DFT results

crystal & symmetry & functional & result & experimental value \\
\hline
orthorhombic ScNiAl2 & Cmcm & a learned potential, harmonic, on a structure that the potential relaxed and DFT didn't & frequency of the softest zone-centre optic mode with a machine-learning interatomic potential (negative when imaginary) 158 cm^-1; highest zone-centre mode wavenumber from an ML force field neglecting LO/TO splitting 376 cm^-1; lowest vibrational wavenumber among modes that double the unit cell (machine-learned force field, negative when imaginary) 96 cm^-1; imaginary soft-mode frequency from an ML potential (most negative value, 0 if none) 0 cm^-1; highest phonon frequency from a machine-learned interatomic potential 385 cm^-1; ⟨ω_ph⟩ (ML potential) 233 cm^-1 & - \\
monoclinic NaSb3S5 & C2/m & a learned potential, harmonic, on a structure that the potential relaxed and DFT didn't & frequency of the softest zone-centre optic mode with a machine-learning interatomic potential (negative when imaginary) -92 cm^-1; highest zone-centre mode wavenumber from an ML force field neglecting LO/TO splitting 337 cm^-1; lowest vibrational wavenumber among modes that double the unit cell (machine-learned force field, negative when imaginary) -108 cm^-1; imaginary soft-mode frequency from an ML potential (most negative value, 0 if none) -108 cm^-1; highest phonon frequency from a machine-learned interatomic potential 343 cm^-1 & - \\
tetragonal Cu2BeGeSe4 & I-42m & a learned potential, harmonic, on a structure that the potential relaxed and DFT didn't & frequency of the softest zone-centre optic mode with a machine-learning interatomic potential (negative when imaginary) 76 cm^-1; highest zone-centre mode wavenumber from an ML force field neglecting LO/TO splitting 524 cm^-1; lowest vibrational wavenumber among modes that double the unit cell (machine-learned force field, negative when imaginary) 49 cm^-1; imaginary soft-mode frequency from an ML potential (most negative value, 0 if none) 0 cm^-1; highest phonon frequency from a machine-learned interatomic potential 533 cm^-1; ⟨ω_ph⟩ (ML potential) 200 cm^-1 & - \\
orthorhombic CaSO4 & Pnma & a learned potential, harmonic, on a structure that the potential relaxed and DFT didn't & frequency of the softest zone-centre optic mode with a machine-learning interatomic potential (negative when imaginary) 1 cm^-1; highest zone-centre mode wavenumber from an ML force field neglecting LO/TO splitting 1259 cm^-1; lowest vibrational wavenumber among modes that double the unit cell (machine-learned force field, negative when imaginary) -77 cm^-1; imaginary soft-mode frequency from an ML potential (most negative value, 0 if none) -77 cm^-1; highest phonon frequency from a machine-learned interatomic potential 1268 cm^-1 & CaSO4 (Cmcm): highest zone-centre phonon 1160 cm⁻¹ (Raman) \\